SevenNet-l3i5 (machine-learned potential) gives Mo$_{2}$W$_{2}$NbTa (Aem2, #39) (2:2 superlattice) a volume of 16.7 Å³/atom.
DFT (PBE) gives Ni4GaGeAl2 (P4/mmm) (1 + 1 superlattice) a volume of 12.3 Å³/atom.
DFT (PBE) predicts that HfSiO4 (Cmmm) has a volume of 10.5 Å³/atom. Experimentally, HfSiO4 (I41/amd) has a volume of 10.73 Å³/atom (diffraction).
MACE-MPA-0 (machine-learned potential) gives VZrSiGe (Pmm2, #25) (remark: doubtful: it relaxed to a cell whose proportions differ from the given one's by over 8%) a volume of 16.8 Å³/atom.
DFT (r2SCAN) gives zinc-blende GaSb (F-43m) a volume of 28.9 Å³/atom.
MACE-MPA-0 (machine-learned potential) gives ScTaO4 (Cmmm) a volume of 12.2 Å³/atom.
PET-OMAD-S (machine-learned potential) predicts that HfZrN2 (C2/m) has a volume of 11.6 Å³/atom.
DFT (PBE) predicts that IrNiPtCu3 (P3m1) (1 + 1 superlattice) has a volume of 13.2 Å³/atom.